Simulation summary

La6AsP3Se2 (No. 5), ε_biax = +1.6% in the (100) plane
functional: r²SCAN
longest distance from La to its first shell of neighbours: 3.154 Å
strain normal to the (100) plane: -1.442 %

Al3GaN4 (No. 156), +1.5% strain applied along the [0001] axis
functional: mBJ
calculated band gap: 4.25 eV
expt.: Al0.75Ga0.25N (alloy, wurtzite, P63mc): band gap = 5.25 eV (film, 300 K, deep-UV photoluminescence)